Task: estimate the rVV10 result for trigonal Ti3SSe5 [P3m1].
Answer: density of states within about 0.2 eV of the Fermi level 0.295 states/eV per atom

Q: What does PET-OMAD-S (machine-learned potential) give for tetragonal BaSrHf2O6 [P4/mmm] (+2.4% axial strain along [001] at fixed cross-section)?
A: The energy relative to the unstrained cell is 7.835 meV/atom and the uniaxial stress, positive in tension is 7.149 GPa.

Task: estimate the DFT (PBE) result for monoclinic InGa2N3 [Cm] ((100) plane strained biaxially by -2%).
Answer: hole mass (harmonic mean over directions) 0.271 m_e, energy relative to the unstrained cell 9.427 meV/atom and mean in-plane stress, positive in tension -5.753 GPa

Task: estimate the DFT (PBE) result for cubic WAl2 [Fm-3m] (fixed TaAl2 cell).
Answer: density of states within about 0.2 eV of the Fermi level 1.222 states/eV per atom and mean Fermi velocity 3.372 10⁵ m/s

Task: estimate the DFT (PBE) result for cubic CdSrCrBiSe6 [F-43m].
Answer: net moment 0.3 μB/atom

Task: estimate the r2SCAN meta-GGA result for Y2O3 [P-4m2].
Answer: bulk modulus 118 GPa
Measurements on Y2O3 (cubic, Ia-3) find a bulk modulus of 150 GPa.

Task: estimate the r2SCAN meta-GGA result for hexagonal Zr3O [P6_322] (ε_[11-20] = -1.5%, uniaxial).
Answer: density of states within about 0.2 eV of the Fermi level 0.616 states/eV per atom

Q: What does DFT (PBE) give for tetragonal Sr2ZrTiO6 [I4/m]?
A: The energy of formation is -3.2 eV/atom.

Q: What does SevenNet-0 (machine-learned potential) give for rhombohedral InBNSb [R3m] (remark: doubtful: it relaxed to a cell whose proportions differ from the given one's by over 8%)?
A: The volume is 18 Å³/atom.

Q: What does r2SCAN meta-GGA give for hexagonal cesium titanium trichloride [P6_3/mmc] ((0001) plane strained biaxially by -1.5%) (remark: doubtful)?
A: The net moment is 0.4 μB/atom.

Task: estimate the r²SCAN0 result for RuAl2 [Fddd] (-2% uniaxial strain along [100]).
Answer: computed band gap 1.2 eV
Measurements on unstrained RuAl2 (Fddd) find a band gap of 0.3 eV (polycrystal, 95% dense, Arrhenius fit of resistivity above 500 K).

Q: What does DFT (PBEsol) give for cubic Co3Mn [Pm-3m] ((001) plane strained biaxially by -0.5%) (remark: doubtful)?
A: The density is 9.632 g/cm³, the mean distance to the nearest neighbour is 2.410 Å, the shortest distance from Mn to its first shell of neighbours is 2.410 Å, the longest distance from Mn to its first shell of neighbours is 2.421 Å and the strain normal to the (001) plane is 0.466 %.